Calculated properties

compound; symmetry; case; functional; remark; volume per atom [Å³ per atom]; experimental value
InAl3O6; Cm; -; PBEsol; -; 10.6; -
AuSb2Sn2; C222; -; r2SCAN; -; 26.4; -
Fe2Ni; Fm-3m; -; r2SCAN; -; 13.7; -
Pt7NiGeSi7; Pm; -2.4% uniaxial strain along [010]; PET-OMat-S (machine-learned potential); -; 15.1; -
HfO6Si2; C222; P = 3 GPa; PBEsol+U; -; 16.4; -
Hf2ZrV2Se10; R3m; -; PBEsol; -; 21.1; -
pyrochlore Mn2O7Sb2; -; -; PBEsol; not the ground state; 11.2; Mn2O7Sb2 (P3121): volume = 11.81 Å³/atom (diffraction)
ordered Sn0.5Ge0.5Te; R-3m; (0001) biaxial strain, ε = +1.2%; PBEsol; -; 28.7; -
zirconium(IV) oxide; P4_2/nmc; -; PET-OMat-S (machine-learned potential); -; 11.6; volume = 11.16 Å³/atom (diffraction)
Ba2FeNbO6; P4/mmm; at 7.5 GPa; PBEsol; doubtful; 12.3; -
BaGdBr5; C2/c; -; PBE+U; -; 31.6; -
GaIn5N6; P3m1; (11-20) biaxial strain, ε = -1.5%; PET-MAD-S 1.6 (machine-learned potential); -; 14.6; -
diamond cubic elemental silicon; -; P = 1.5 GPa; Tersoff (force field); -; 19.7; Si (Fd-3m) at ambient pressure: volume = 20.02 Å³/atom (298 K, diffraction)
L12 GaPt3; Pm-3m; -; PET-OMat-S (machine-learned potential); -; 15.3; GaPt3 (P4/mbm): volume = 14.76 Å³/atom (diffraction)
BaO6SrZr2; Amm2; -; PBE; -; 14.8; -
NaLiTa2O6; Fm-3m; at 2.5 GPa; SevenNet-0+D3(BJ) (machine-learned potential); -; 12.2; -
Ta3Zn; Pmm2; -; PBEsol; -; 17.0; -
NaAuC2N2; R-3; -0.5% biaxial strain in the (0001) plane; PBEsol; -; 16.8; -
ordered W0.5Mo0.5N; P-6m2; P-6m2 configuration, 62% heteroatomic pairs; PBEsol; -; 10.1; -
gamma-Nb4N3; I4/mmm; -; PBEsol; -; 11.6; -
theophrastite (H2NiO2); -; P = 0.5 GPa; rev-vdW-DF2; -; 7.5; H2NiO2 (P-3m1) at ambient pressure: volume = 7.80 Å³/atom (293 K, diffraction)
C2SbTa; P3m1; -; PBE; -; 17.2; -
AlGa2P3; I-4m2; -; PBEsol; -; 20.2; -
trihafnium tetranitride; I-43d; -; PBE; -; 15.4; -
O8SiSnZn4; I-4; (110) biaxial strain, ε = -1%; PBEsol; -; 12.2; -
ordered W0.5Mo0.5O3; Pmm2; +1.5% [001] uniaxial strain; SevenNet-l3i5 (machine-learned potential); -; 14.7; -
SiO2; P6222; at 4 GPa; PET-OMat-S (machine-learned potential); -; 13.6; SiO2 (P6222) at ambient pressure: volume = 13.23 Å³/atom (diffraction)
InN7Sc6; Immm; -3% [010] uniaxial strain; PET-MAD-S 1.6 (machine-learned potential); -; 11.3; -
B3InN3Sb; Pmm2; -; PBE+D3(BJ); -; 19.5; -
Cd5S3SeTe; Imm2; -; Stillinger-Weber (force field); -; 27.1; -
AsBi3O7; P-1; (001) biaxial strain, ε = +1%; PBE; -; 15.0; -
ordered Sn0.5Ge0.5Se; R-3m; (0001) biaxial strain, ε = -2.4%; LDA; -; 22.7; -